TiMoRe<sub>2</sub> (#225)
functional: PBE
lattice parameter a: 6.249 Å
ρ: 14.05 g/cm^3
mean nearest-neighbour (NN) spacing: 2.706 Å
shortest Mo nearest-neighbour distance: 2.706 Å
longest Mo bond length in the first coordination shell: 2.706 Å

WReS<sub>4</sub> (#187), 4 GPa
functional: rev-vdW-DF2
lattice parameter a: 3.122 Å
lattice constant c: 11.80 Å
ρ: 8.305 g/cm^3
mean nearest-neighbour (NN) spacing: 2.402 Å
shortest W nearest-neighbour distance: 2.404 Å
longest W bond length in the first coordination shell: 2.404 Å

alpha-gallium, -0.5% (100) biaxial strain
functional: PBEsol
remark: doubtful: the k-mesh, or the interpolation on it, may be too coarse
lattice parameter a: 4.571 Å
ρ: 5.991 g/cm^3
mean nearest-neighbour (NN) spacing: 2.486 Å
shortest Ga nearest-neighbour distance: 2.486 Å
longest Ga bond length in the first coordination shell: 2.797 Å
out-of-plane strain normal to (100): 0.508 %
experiment: Ga (Cmce): a = 4.523, b = 7.661, c = 4.524 Å (diffraction, on the paper's own axes); unstrained Ga (alpha (A11), Cmce): density 5.91 g/cm³

monoclinic InGaAl2O6 (Cm), biaxially strained by +3% in the (100) plane
functional: PBEsol
lattice parameter a: 12.07 Å
cell length b: 3.179 Å
lattice constant c: 6.019 Å
ρ: 4.959 g/cm^3
mean nearest-neighbour (NN) spacing: 1.847 Å
shortest Al nearest-neighbour distance: 1.769 Å

Co3PdFe3 (R3)
functional: PBEsol
lattice parameter a: 6.696 Å
lattice constant c: 6.225 Å
ρ: 9.290 g/cm^3
mean nearest-neighbour (NN) spacing: 2.456 Å

SrInGe (#62)
functional: PBEsol
lattice parameter a: 7.510 Å
cell length b: 4.468 Å
lattice constant c: 9.360 Å
ρ: 5.817 g/cm^3
mean nearest-neighbour (NN) spacing: 2.947 Å
shortest Sr nearest-neighbour distance: 3.218 Å

ordered Si<sub>0.5</sub>Ge<sub>0.5</sub> (#51), -1.2% (100) biaxial strain
functional: PBEsol
lattice parameter a: 3.951 Å
cell length b: 3.888 Å
lattice constant c: 5.485 Å
ρ: 3.970 g/cm^3
mean nearest-neighbour (NN) spacing: 2.375 Å
shortest Ge nearest-neighbour distance: 2.386 Å

Sc<sub>7</sub>Hf<sub>4</sub>Co<sub>4</sub> (#225)
functional: PBE
lattice parameter a: 13.16 Å

HfZrGeSiO<sub>8</sub> (#82)
functional: PBE
lattice parameter a: 4.832 Å
lattice constant c: 10.61 Å
ρ: 6.682 g/cm^3
mean nearest-neighbour (NN) spacing: 1.799 Å

Tb3Ni7B2 (P63/mmc)
functional: PBE
lattice parameter a: 5.082 Å
lattice constant c: 14.29 Å
experiment: a = 5.097 Å (298 K)

SrCaMnF6 (Aea2)
functional: PBE+U
lattice parameter a: 5.622 Å
cell length b: 5.618 Å
lattice constant c: 16.66 Å

MgZnSnO<sub>4</sub> (#74), 1.5 GPa
functional: PBEsol
lattice parameter a: 6.031 Å
cell length b: 6.223 Å
lattice constant c: 8.670 Å
ρ: 5.561 g/cm^3
mean nearest-neighbour (NN) spacing: 2.016 Å
shortest Zn nearest-neighbour distance: 2.099 Å